{"formula": "monoclinic HfVO4 (hafnium vanadium oxide)", "sg": "Pc, #7", "xc": "PBEsol", "atomic volume [Å^3/atom]": 10}
{"formula": "hcp Ti", "expt.": "bulk modulus = 107.7 GPa (293 K)", "xc": "GFN1-xTB (tight binding)", "incompressibility [GPa]": 155}
{"formula": "rhombohedral PbTiO3 (lead titanium oxide)", "sg": "R3m, #160", "xc": "HSE06", "computed min. direct gap [eV]": 3.679}
{"formula": "TaS2", "case": "sheet", "xc": "LDA", "electronic density of states near the Fermi level (within about 0.2 eV) [states/eV per atom]": 0.491}
{"formula": "In4GaPAs4", "sg": "I4mm", "xc": "PBE", "atomic volume [Å^3/atom]": 23}
{"formula": "trigonal Se", "sg": "P3121, #152", "case": "(0001) in-plane biaxial strain of -0.75%", "expt.": "unstrained Se (hexagonal selenium, P3121): band gap = 1.8 eV (quoted experimental value)", "xc": "revPBE+D3(BJ)", "computed Eg [eV]": 0.2}
{"formula": "wurtzite InAs", "case": "-2% axial strain in the [1-100] direction", "xc": "PBE", "strain averaged over the two transverse directions [%]": 0.550}
{"formula": "CaMnAsBi", "sg": "I4/mmm", "case": "+1.5% biaxial strain in the (001) plane", "xc": "LDA", "net magnetic moment μ [Bohr magnetons per atom]": 0.0}
{"formula": "tetragonal intermetallic CoRuAl2", "sg": "P4/mmm, #123", "xc": "PBE", "electronic density of states near the Fermi level (within about 0.2 eV) [states/eV per atom]": 0.578, "average Fermi velocity [10⁵ m/s]": 3.803}
{"formula": "cubic HgFe2S4 (mercury iron sulfide)", "sg": "Fd-3m, #227", "xc": "MACE-MPA-0 (machine-learned potential)", "formation energy [eV/atom]": -0.3}
{"formula": "Cd3In2SnO8", "sg": "Cm", "case": "+1.6% biaxial strain in the (010) plane, other dimensions held", "xc": "PBEsol", "mean nearest-neighbour (NN) spacing [Å]": 2.128, "shortest Cd nearest-neighbour distance [Å]": 2.151, "maximum first-shell bond length around cadmium [Å]": 2.320}
{"formula": "cubic ordered BaZr0.5Hf0.5O3", "sg": "Fm-3m, #225", "xc": "HSE06@PBE", "computed min. direct gap [eV]": 5.177}